| compound | symmetry | case | method | result | expt. |
|---|---|---|---|---|---|
| NaSrAu2 | No. 63 | no spin | GGA-PBE | density 7.69 g/cm³; cohesive energy 2.72 eV/atom; states at Fermi level 0.34 per eV per atom | - |
| CuCdVO4 | No. 63 | - | r²SCAN | net magnetic moment 0.0 μB/atom | - |
| Fe2O3 | No. 36 | - | r2SCAN+U+rVV10 | largest atomic moment 3.63 μB; magnetisation 0.00 T; lead of parallel spins over the best other order -335.4 meV per magnetic atom | Fe2O3 (R-3c): ordered moment 4.22 μB (powder, for Fe, neutron diffraction); Fe2O3 (maghemite (γ), inverse spinel, Fd-3m): saturation magnetisation 0.522 T |
| Rb3Pt2Ag | No. 72 | - | HSE | calculated band gap 1.6 eV | - |
| HgNi2SbTe2 | No. 194 | - | r²SCAN | bulk modulus 27 GPa | - |
| CaFe2O4 | No. 63 | - | r2SCAN+U | volume 11 Å³/atom | - |
| CoSi(BO3)2 | No. 148 | double counting: following, kelvin: 600 | PBEsol+DMFT at 600 K, paramagnetic | paramagnet's largest lasting local moment along one axis by DMFT 2.9 μB; largest instantaneous local moment along one axis by DMFT 2.91 μB | - |
| NaV2F6 | P2/c | - | r2SCAN+U | volume 13 Å³/atom | - |
| ordered CsBa0.5Ca0.5Cl3 | No. 225 | - | r2SCAN0 | calculated band gap 7.4 eV | - |
| MnTcO3 | No. 161 | - | r2SCAN+U | energy above competing phases 15 meV/atom | - |
| Y3In | No. 221 | - | r²SCAN | volume 29 Å³/atom | - |
| LaOsGe3 | I4mm | - | r²SCAN | shear modulus 55.3 GPa; Young's modulus 142 GPa | - |